First-principles data

At the DFT (PBE) level, Re2 Se1 Te3 (P3m1, #156) (remark: doubtful) shows a magnetic moment of 0.23 μB per atom. At the DFT (PBE) level, Nb1 Sc1 Si4 (I4/mmm, #139) shows a volume of 17.6 Å³ per atom. According to DFT (PBEsol), BaTiPCl (R3m) (on the lattice of BaHfPCl) has a mean Fermi velocity of 1.332 10⁵ m/s. According to MACE-MPA-0 (machine-learned potential), Ga1 Lu1 O3 (R3c, #161) has a bulk modulus of 151 GPa. According to DFT (PBEsol), O4 Ti1 Zr1 (F-43m, #216) has a formation energy of -3.13 eV per atom. When O4 Ti1 Zr1 (Pbcn) is measured, the formation enthalpy is -2024.1 kJ/mol, or -3.4964 eV/atom (298 K). At the rev-vdW-DF2 level, Cr1 Te4 W1 (P-6m2, #187) (+2.4% biaxial strain in the (0001) plane) shows a lattice constant a of 3.666 Å, a lattice constant c of 13.44 Å, a density of 7.918 g/cm³, a mean distance to the nearest neighbour of 2.728 Å, a shortest distance from W to its first shell of neighbours of 2.760 Å and a longest distance from W to its first shell of neighbours of 2.760 Å. According to DFT (PBEsol), Al1 In1 N3 Sc1 (P3m1, #156) (on the lattice of ScInGaN3) has a calculated band gap of 1.62 eV. At the MACE-MPA-0 (machine-learned potential) level, Cd1 Ge1 Se2 (P4mm, #99) (remark: doubtful: it includes the strain energy of another functional's geometry) shows a formation energy of -0.09 eV per atom. According to DFT (PBE), GeSc3SbSe7 (P3m1) has a calculated smallest direct gap of 0.911 eV. According to rSCAN, Ge4 S1 Se1 Te2 (Pm, #6) has a calculated band gap of 0.42 eV. At the DFT (LDA) level, Cl2 Cu1 F2 Ga1 (P4mm, #99) (remark: doubtful) shows a density of states within about 0.2 eV of the Fermi level of 0.204 states/eV per atom. At the DFT (LDA) level, Hf1 Mo1 Se3 Te1 (P3m1, #156) (+3% biaxial strain in the (0001) plane, other dimensions held) shows a calculated band gap of 0.00 eV. According to BKS (force field), O2 Si1 (Fd-3m, #227) (+1% biaxial strain in the (110) plane) has an energy relative to the unstrained cell of 2.891 meV/atom and a mean in-plane stress, positive in tension of 2.738 GPa. At the DFT (PBEsol) level, MnP-type PtGe (Pnma, #62) shows a density of 13.75 g/cm³, a mean distance to the nearest neighbour of 2.484 Å, a lattice constant a of 5.732 Å, a lattice constant b of 3.717 Å, a lattice constant c of 6.071 Å and a mean distance from the Pt site to its 10 nearest neighbours of 2.734 Å. Experimentally, PtGe (Pnma) has a = 5.719, b = 3.697, c = 6.084 Å (diffraction, on the paper's own axes). At the DFT (PBE) level, Co3 Ni2 Si10 (Immm, #71) shows a formation energy of -0.44 eV per atom. According to DFT (PBEsol), Pb5SiC2 (P3m1) (-1.5% biaxial strain in the (0001) plane) has a density of states within about 0.2 eV of the Fermi level of 0.491 states/eV per atom, an energy relative to the unstrained cell of 4.673 meV/atom and a mean in-plane stress, positive in tension of -2.142 GPa. According to PET-OMat-S (machine-learned potential), Al4 As1 Sb3 (P-43m, #215) has a lowest optical phonon at the zone centre (negative if imaginary) of 67.35 cm⁻¹. At the SevenNet-0 (machine-learned potential) level, Al2 N4 Sc1 Y1 (P2/m, #10) (-0.5% biaxial strain in the (001) plane) shows a volume of 10.8 Å³ per atom. At the DFT (PBEsol) level, Al1 O3 Y1 (Imma, #74) shows a hole mass (harmonic mean over directions) of 0.967 m_e, a shear modulus (Hill average) of 104.2 GPa, a Young's modulus (Hill average) of 266.4 GPa, an energy relative to the R-3c structure of -2.19 meV/atom and a Poisson's ratio (Hill average) of 0.278. At the PET-OMat-S (machine-learned potential) level, Au3 Sb1 (P-6m2, #187) (remark: without LO-TO splitting) shows a highest zone-center phonon of 131 cm⁻¹. At the MACE-MPA-0 (machine-learned potential) level, Ti3IrSi4 (Pm) (+1% biaxial strain in the (001) plane, other dimensions held) shows an energy relative to the unstrained cell of 2.953 meV/atom and a mean in-plane stress, positive in tension of 3.184 GPa. At the rev-vdW-DF2 level, Mo3 S8 W1 (Pmm2, #25) (-0.75% biaxial strain in the (010) plane) (remark: doubtful) shows an electron effective mass of 0.68 electron masses. At the PBE+D3(BJ) level, PdTeSe (P3m1) shows a density of states within about 0.2 eV of the Fermi level of 0.462 states/eV per atom. According to DFT (PBE), Al1 As6 Ga5 (Cm, #8) (+0.5% biaxial strain in the (001) plane) (remark: doubtful: the gap is so narrow that the bands may be inverted) has an electron effective mass of 0.02 electron masses. According to WC, Pt1 Ru1 (P4/mmm, #123) (+0.8% biaxial strain in the (001) plane) has a volume of 14.4 Å³ per atom. According to RPBE, C1 Cd3 Te1 (Pmmm, #47) has a volume of 24.5 Å³ per atom. According to DFT (PBEsol), TiMn2 (P63/mmc) (-1% biaxial strain in the (0001) plane) has a lattice constant a of 4.626 Å, a lattice constant c of 7.796 Å, a density of 7.253 g/cm³, a mean distance to the nearest neighbour of 2.423 Å, a shortest distance from Ti to its first shell of neighbours of 2.716 Å and a longest distance from Ti to its first shell of neighbours of 2.911 Å. Experiment gives unstrained TiMn2 (C14, P63/mmc) a = 4.832, c = 7.93 Å. According to MACE-MPA-0+D3(BJ) (machine-learned potential), Al4Te2SeS (P3m1) has a volume of 26.4 Å³ per atom. According to DFT (r2SCAN), O3 S3 Y4 (P2/m, #10) has an electron effective mass of 0.48 electron masses. At the DFT (PBE) level, Au1 Co1 Sn8 (C222, #21) (on the lattice of PdAuSn8) shows a density of states within about 0.2 eV of the Fermi level of 0.399 states/eV per atom. At the DFT (LDA) level, Ga4AlP2As3 (R3m) (-0.5% biaxial strain in the (0001) plane) shows a strain normal to the (0001) plane of 0.244 %. According to PET-OMat-S (machine-learned potential), HfTiO4 (Pc) (-1.5% uniaxial strain along [001]) has a volume of 10.9 Å³ per atom.